Calculated properties

GW (G0W0 from PBE) run on HfSiC2 in R3m finished: computed minimum direct band gap = 1.725 eV
r²SCAN run on PbCaTi2O6 in P4/mmm finished: computed minimum direct band gap = 2.488 eV
HSE06@PBE run on KLaC2O6 in Cm, -1.5% (001) biaxial strain (remark: doubtful) finished: computed minimum direct band gap = 7.699 eV
PBE0 run on AlBN2 in P-6m2 finished: computed minimum direct band gap = 4.342 eV
r²SCAN run on Y2O3 in P-421c, (110) in-plane biaxial strain of +2.4%, no out-of-plane cell relaxation finished: computed minimum direct band gap = 3.796 eV; vs measured: unstrained Y2O3 (Ia-3): band gap = 5.6 eV (approximate value)
GW (G0W0 from PBE) run on cubic perovskite RbPbCl3 in Pm-3m finished: computed minimum direct band gap = 3.382 eV
GGA-PBEsol run on Ga4Al2P5Sb in Cm, +1.6% (010) biaxial strain finished: computed minimum direct band gap = 0.420 eV
optB88-vdW run on ZrPtS4 in P2/c, at 4 GPa finished: computed minimum direct band gap = 0.493 eV
LAK run on In2AlP2Sb in Imm2, -3% (001) biaxial strain finished: computed minimum direct band gap = 1.053 eV
GGA-PBE run on 6H-ZnS, -1.5% [0001] uniaxial strain finished: computed minimum direct band gap = 2.037 eV; vs measured: unstrained ZnS (6H, P63mc): band gap = 3.84 eV
PBE+D3(BJ) run on ordered Mg0.5Zn0.5O in Pmma finished: computed minimum direct band gap = 2.397 eV; vs measured: Mg0.5Zn0.5O (alloy, P63mc): band gap = 4.5 eV (film)
HSE06@PBE run on In3Al3PAs5 in P3m1, +3% biaxial strain in the (0001) plane, other dimensions held finished: computed minimum direct band gap = 1.094 eV
GW (G0W0 from PBE) run on cubic diamond (C), +1.2% (001) biaxial strain finished: computed minimum direct band gap = 7.038 eV; vs measured: unstrained C (Fd-3m): smallest direct gap = 7.3 eV (ultraviolet reflectance with Kramers-Kronig analysis)
mBJ run on HfTeO4 in Cmmm finished: computed minimum direct band gap = 2.557 eV
GGA-PBE run on Ta2O5 in I4/mmm finished: computed minimum direct band gap = 1.654 eV; vs measured: Ta2O5 (Amm2): band gap = 4.0 eV (powder, diffuse reflectance)
B3LYP run on TeMoO6 in P21/m finished: computed minimum direct band gap = 1.359 eV
HSE run on alpha-quartz SiO2, +1% (0001) biaxial strain finished: computed minimum direct band gap = 7.944 eV; vs measured: unstrained SiO2 (P42/mnm): optical gap = 8.75 eV (single crystal, 290 K, optical absorption threshold)
revTPSS run on AgBiSe2 in R-3m finished: computed minimum direct band gap = 1.632 eV
HSE run on c-BAs finished: computed minimum direct band gap = 4.170 eV; vs measured: smallest direct gap = 4.12 eV (zinc blende, 300 K, spectroscopic ellipsometry)
LDA run on 6H-SiC in P63mc, +2.4% biaxial strain in the (11-20) plane, other dimensions held finished: computed minimum direct band gap = 3.050 eV; vs measured: unstrained SiC (cubic, F-43m): smallest direct gap = 6.0 eV (300 K)
B3LYP run on AlBNP in P-6m2 finished: computed minimum direct band gap = 1.299 eV
HSE run on GeC2O6 in C222 finished: computed minimum direct band gap = 6.518 eV
LDA run on SnSb2Se2Te2, 2D form, uniaxial strain of +0.8% parallel to the shortest primitive vector (remark: doubtful: the gap is so narrow that the bands may be crossed or inverted) finished: computed minimum direct band gap = 0.433 eV
r2SCAN+D4 run on InTe in P63/mmc finished: computed minimum direct band gap = 0.707 eV; vs measured: InTe (P63/mmc): band gap = 2.1 eV (film, 1 layer, scanning tunnelling spectroscopy)